Simulation summary

| crystal | symmetry | measured | functional | remark | result |
|---|---|---|---|---|---|
| demicheleite-(Cl) (bismuth thiochloride) | - | band gap = 1.9 eV (powder) | r²SCAN, corrected for spin-orbit coupling | - | calculated minimum direct band gap 1.65 eV |
| zinc blende boron monophosphide | No. 216 | shear modulus = 136 GPa, Young's modulus = 324 GPa, Poisson's ratio = 0.19, C11 = 315 GPa (293 K), C12 = 100 GPa (zincblende, 298 K, Brillouin scattering) | HSEsol | - | aggregate shear modulus 177 GPa; orientation-averaged Young's modulus 399 GPa; isotropic Poisson's ratio 0.129; C11 371 GPa; C12 82.7 GPa; C13 82.7 GPa |
| cerous phosphate | No. 14 | b = 7.025 Å (powder X-ray diffraction, on the paper's own axes) | revPBE | - | lattice constant a 6.542 Å; b-axis length 7.171 Å; cell length c 8.331 Å; β 125.35 ° |
| zircon-type ytterbium vanadate | - | highest zone-centre phonon = 901 cm⁻¹ (Raman) | PET-OMat, harmonic, on a structure that the potential relaxed and DFT didn't | without LO-TO splitting | ω_max(Γ) 879 1/cm |